crystal & symmetry & method & calculated E$_{gap}$ [eV] & experiment \\
\hline
calcium carbodiimide (CaCN$_2$) & R$\bar{3}$m & HSE06 hybrid DFT & 4.8 & - \\
potassium calcium trichloride (KCaCl$_3$) & R3c & r²SCAN+rVV10 & 6.1 & - \\
silver bismuth diselenide (AgBiSe$_2$) & P2$_1$/m & r²SCAN+rVV10 & 0.7 & AgBiSe2 (P-3m1): band gap 0.6 eV (at an unstated temperature) \\
Sr(HSO$_4$)$_2$·H$_2$O & C2 & r²SCAN+rVV10 & 6.4 & - \\
BaY$_2$CoO$_5$ & Immm & r²SCAN+U & 2.4 & - \\
LiBiO$_2$ & Ibam & HSE06 hybrid DFT & 3.2 & - \\
NbNS & Pmmn & r2SCAN meta-GGA & 0.6 & - \\
Ba$_2$PtHfO$_6$ & Fm$\bar{3}$m & HSEsol & 3.6 & - \\
BiGaO$_3$ & Cm & r2SCAN meta-GGA & 2.6 & - \\
NaMgAlF6 & I-4 & HSE06 hybrid DFT & 9.5 & - \\
TlBiO$_2$ & P2/c & r²SCAN+rVV10 & 1.2 & - \\
BaHg$_3$S$_4$ & I222 & HSEsol & 2.1 & - \\
Cs$_2$NaP$_7$ & Cm & HSEsol & 2.5 & - \\
Cs2MgSnS4 & C2 & HSE06 hybrid DFT & 3.7 & - \\
La$_2$Os$_2$I & P6$_3$/mmc & r²SCAN+rVV10 & 0.0 & band gap 0 eV (a metal, no gap) \\
barium metaantimonate (BaSb$_2$O$_6$) & P6$_3$/mcm & r²SCANh & 4.6 & - \\
Ni$_5$O$_8$ & C2/m & r²SCAN+U & 1.1 & - \\
TlCaSiF$_7$ & Cmcm & HSE06 hybrid DFT & 4.4 & - \\
ordered MgIn$_{2.5}$Ga$_{0.5}$ & P4/mmm & GGA-PBE & 0.0 & - \\
rubidium tantalate (RbTaO$_3$) & Amm2 & r²SCANh & 3.7 & - \\
NaInTe$_2$ & I$\bar{4}$2d & HSE06 hybrid DFT & 2.1 & - \\
KAgCl$_3$ & P2$_1$/c & HSEsol & 0.0 & - \\
NaCuFe$_2$Te$_4$ & Cm & r2SCAN meta-GGA & 0.3 & - \\
LiNiO2 & C2 & r²SCAN+U & 0.5 & LiNiO2 (R-3m): band gap 0.4 eV (powder) \\
NaCrTe$_2$ & P$\bar{3}$m1 & GGA-PBE & 0.2 & - \\
ScAlCO & R$\bar{3}$m & HSE06 hybrid DFT & 1.2 & - \\
LaMnSi$_2$ & Cmcm & r2SCAN meta-GGA & 0.0 & - \\
Na$_3$BAs$_2$ & Ibam & r2SCAN meta-GGA & 1.6 & - \\
CaThO3 & Pnma & HSE06 hybrid DFT & 5.7 & - \\
MgPo & F-43m & HSEsol & 1.8 & - \\
CsHgScF6 & Pmmm & r²SCAN+rVV10 & 2.7 & - \\
lithium borofluoride (LiBF$_4$) & I4$_1$/a & DD-r²SCANH & 15.9 & - \\